Computed values

With r²SCAN, we obtain for C_{i} in rhombohedral ordered Hg0.5Cd0.5Te (R3m) a single-atom carbon binding energy in the host of -5.03 eV, an excess volume of the cell with one added C atom over the pristine cell of 10.0 Å³ and a ΔM_tot of the cell on adding one C atom of 0.00 Bohr magnetons.

With r²SCAN, we obtain for a (110) slab of tetragonal Cu2 P1 Ti1 (I41/amd) a workfunction of 4.43 eV.

Calculations on orthorhombic Ga20 In1 La11 O48 (F222) with HSE yield a calculated energy gap of 4.62 eV.

Calculations on triclinic O32 Si1 Ti15 (P1) with HSE yield a calculated energy gap of 3.89 eV.

With r²SCAN+rVV10, we obtain for V_{In}[0] in rhombohedral Ge1 In1 Te1 (R-3m) a ΔM_tot per vacancy of 0.00 Bohr magnetons.

With r²SCAN, we obtain for PtAsBr (P42/mmc) a heat of formation of -0.46 eV per atom.

Calculations on a (100) slab of monoclinic Ca1 O5 Te2 (P21/c) with HSE06, as a correction to r²SCAN yield an electron affinity χ calculated with HSE06 of 2.89 eV and an ionization energy (HSE06) of 7.60 eV.

In the lab, BP (F-43m) shows a formation enthalpy of -115 kJ/mol, or -0.598 eV per atom (give or take 0.024, from β-rhombohedral boron and white phosphorus, at 298 K, by fluorine combustion calorimetry). Calculations on zinc-blende BP (F-43m) with r²SCAN yield a heat of formation of -0.48 eV per atom.

Calculations on ScAl3 (R-3m) with r²SCAN yield a net magnetic moment μ of 0.00 μB per atom.

With r²SCAN, we obtain for a (10-14) slab of hexagonal Ni1 P2 W1 (P63/mmc) (no spin) a γ_surf of 1.62 J m⁻².

With r²SCAN, we obtain for a (10-10) slab of hexagonal Co1 Fe3 Nb2 (P63/mmc) (remark: on (10−10), next to Fe and Nb) a r2SCAN final-state (FS) energy of H2O split into neighbouring adsorbates of -2.63 eV.

With HSEsol, we obtain for Bi7Al16TaSe32 (I4) a calculated E_gap with SO coupling of 1.56 eV, a crystallographic density D_x of 5.02 g/cm^3 and an E_compound − E_competing phases of 51 meV atom⁻¹.

Calculations on rhombohedral Ca2 Ir3 Mn1 (R-3m) with r²SCAN yield a mean E_vac for a set of vacancies of 1.65 eV.

Calculations on H_{i} in monoclinic C6 Nb5 Zr1 (C2/m) with r²SCAN yield a ΔM_tot of the cell on adding one H atom of 0.00 Bohr magnetons and a single-atom hydrogen binding energy in the host of -1.584 eV.

Calculations on orthorhombic H3 O9 P3 Sc2 (Pnma) with r²SCAN yield an ε_elec from r2SCAN of 3.01.

With r²SCAN, we obtain for a (114) slab of tetragonal Cd1 In4 Ni1 (I4/mcm) (no spin) a workfunction of 4.14 eV.